Simulation summary

rhombohedral RbCsHCl [No. 160], ε<sub>biax</sub> = +0.8% in the (0001) plane / HSE06 / lattice strain Δd/d<sub>0</sub> of the (0001) planes -0.646 %
trigonal SiP (silicon monophosphide) [No. 164], ε<sub>biax</sub> = +1% in the (0001) plane / HSE06+D3(BJ) / computed smallest valence-to-conduction band gap at the same k-point 2.504 eV [measured: unstrained SiP (Cmc21): band gap = 1.71 eV]
cubic Co<sub>4</sub>PdPt [No. 216] / EAM (force field) / ν (Hill average) 0.340 / longitudinal sound speed in the polycrystalline material 5.057 km s⁻¹ / transverse elastic wave velocity in the polycrystal 2.490 km s⁻¹ / elastic-constant Debye temperature T<sub>D</sub> 360.1 K
rhombohedral In<sub>2</sub>Pb<sub>2</sub>STe<sub>4</sub> [No. 160] / LDA / computed electronic band gap 0.0 eV
Ba2HfPtO6 [Fm-3m] / r²SCAN+D3(BJ)-ATM / formation energy per atom -2.7 eV atom⁻¹
hexagonal AuCaP [No. 194] / r2SCAN / compression modulus 77 GPa
rhombohedral Zn<sub>3</sub>RbCs<sub>2</sub>H<sub>9</sub> [No. 166] / r²SCAN+rVV10 / formation energy per atom -0.1 eV atom⁻¹
cubic Ir<sub>7</sub>Mn [No. 225] / PBEsol+DMFT (remark: not the ground state) / maximum dynamically screened moment of a d shell in the paramagnetic state 2.691 μ_B / highest instantaneous on-site magnetic moment of the d electrons 3.121 μ_B
orthorhombic ordered TlOCl<sub>0.5</sub>I<sub>0.5</sub> [No. 25] / vdW-DF2 / volume 26 A^3/atom
tetragonal Al<sub>4</sub>CN<sub>2</sub>O [No. 121], under 3 GPa pressure / HSE06 / computed smallest valence-to-conduction band gap at the same k-point 3.625 eV
tetragonal GaCu<sub>8</sub> [No. 139] / PBEsol / lowest zone-center optical phonon frequency (negative if imaginary) 140.7 cm⁻¹
Zn2BeSTeSe [C2, no. 5] / r2SCAN / lowest zone-center optical phonon frequency (negative if imaginary) 63.02 cm⁻¹ / average electronic part of the relative permittivity 6.413 / static refractive index n(0) averaged over directions 2.532
Cu2GeTe3 [P31m] / PBEsol / electronic DOS in a window of about ±0.4 eV centered on the Fermi energy 0.462 states/eV per atom / Voigt–Reuss–Hill shear modulus 9.45 GPa / Young's modulus (Voigt–Reuss–Hill average) 26.85 GPa / C<sub>11</sub> 71.10 GPa / C<sub>12</sub> 58.75 GPa / C<sub>13</sub> 37.85 GPa
tetragonal ordered MgSe<sub>0.5</sub>Te<sub>0.5</sub> [No. 122], under 4.5 GPa pressure / r2SCAN / lowest zone-center optical phonon frequency (negative if imaginary) 55.09 cm⁻¹ / orientation-averaged phonon thermal conductivity at 300 K 6.192 W/mK / κ<sub>L</sub> (⊥ c, 300 K) 6.287 W/mK / κ<sub>L</sub> along the c axis at 300 K 6.000 W/mK / direction-averaged lattice contribution to the thermal conductivity at 300 K with every element isotopically pure 6.397 W/mK
tetragonal CuPdSi<sub>2</sub> [No. 123] / PBEsol (remark: doubtful) / average v<sub>F</sub> 7.700 10⁵ m/s
tetragonal RuVNb<sub>4</sub> [No. 123] / SevenNet-0 (machine-learned potential) / C<sub>44</sub> 14.88 GPa / ν (Hill average) 0.450 / longitudinal sound speed in the polycrystalline material 5.020 km s⁻¹ / transverse elastic wave velocity in the polycrystal 1.518 km s⁻¹ / elastic-constant Debye temperature T<sub>D</sub> 200.7 K
trigonal TiLi<sub>2</sub>N<sub>2</sub> [No. 164], +2.4% [1-100] uniaxial strain / r²SCAN+D3(BJ)-ATM / lowest zone-center optical phonon frequency (negative if imaginary) 24.70 cm⁻¹ / average electronic part of the relative permittivity 8.876 / static refractive index n(0) averaged over directions 2.979
tetragonal Al<sub>2</sub>InN<sub>3</sub> [No. 119], ε<sub>biax</sub> = +0.5% in the (001) plane / HSE06 / computed smallest valence-to-conduction band gap at the same k-point 2.935 eV
monoclinic Sn<sub>3</sub>Ca<sub>2</sub>O<sub>8</sub> [No. 12], +2% [010] uniaxial strain / PET-OMAD-S (machine-learned potential) / volume 14 A^3/atom
trigonal RhZnTlI<sub>6</sub> [No. 149] / r²SCAN+D3(BJ)-ATM+SOC / volume 37 A^3/atom
trigonal Fe<sub>2</sub>Si (diiron silicide) [No. 164] / TM / computed electronic band gap 0.0 eV
cubic HgRb<sub>2</sub>Se [No. 225] / evGW0@r²SCAN / computed smallest valence-to-conduction band gap at the same k-point 3.159 eV
rhombohedral AlKC<sub>2</sub>O<sub>6</sub> [No. 148] / PBEsol / formation energy per atom -2.0 eV atom⁻¹
Fr2NaInF6 [Fm-3m] / LDA+SOC / formation energy per atom -2.9 eV atom⁻¹
cubic AlPd<sub>7</sub> [No. 225] / PET-OMat-S (machine-learned potential) / longitudinal sound speed in the polycrystalline material 4.523 km s⁻¹ / transverse elastic wave velocity in the polycrystal 1.981 km s⁻¹ / elastic-constant Debye temperature T<sub>D</sub> 269.6 K
Ga2TeSSe [Cc] / LC-ωPBE (remark: doubtful: the cell and its end members may not have kept one structure) / ΔE<sub>mix</sub> vs. I41md Ga<sub>2</sub>S<sub>2</sub>Se and I41md Ga<sub>2</sub>Te<sub>2</sub>Se -1.407 meV atom⁻¹
rhombohedral RuLaSrBaO<sub>6</sub> [No. 146] / HSE06 (remark: not the ground state; doubtful: two programs disagree under PBEsol) / largest atomic spin magnetic moment 1.890 μ_B
rhombohedral ordered Sc<sub>0.5</sub>In<sub>0.5</sub>N [No. 166], ε<sub>biax</sub> = +0.8% in the (0001) plane / PBEsol on HSE06 bands + SOC / mean mobility of electrons over crystal directions at 300 K 103.5 cm² V⁻¹ s⁻¹ / mean μ<sub>e</sub> in the strained plane at 300 K 101.9 cm² V⁻¹ s⁻¹ / electron drift mobility at 300 K, perpendicular to the strain plane 106.7 cm² V⁻¹ s⁻¹ / orientation-averaged mobility of holes at 300 K 103.3 cm² V⁻¹ s⁻¹ / average μ<sub>h</sub> in the strain plane at 300 K 103.3 cm² V⁻¹ s⁻¹ / hole mobility μ<sub>⊥</sub> at 300 K (perpendicular to the strain plane) 103.3 cm² V⁻¹ s⁻¹
monoclinic Al<sub>2</sub>Ti<sub>5</sub> [No. 12], under 6 GPa pressure / r2SCAN (remark: without LO-TO splitting) / highest-frequency Γ mode without LO–TO splitting 351 cm⁻¹
monoclinic TlK<sub>2</sub>RbBr<sub>4</sub> [No. 10] / MACE-MPA-0 (machine-learned potential) / volume 39 A^3/atom
monoclinic Mo<sub>2</sub>VNb<sub>5</sub> [No. 5], -4.5% [100] uniaxial strain / PBEsol / volume 16 A^3/atom
tetragonal MgO (magnesium monoxide) [No. 136], -1% [110] uniaxial strain / BLYP+D3 / volume 13 A^3/atom [measured: unstrained MgO (Fm-3m): volume = 9.33 Å³/atom (diffraction)]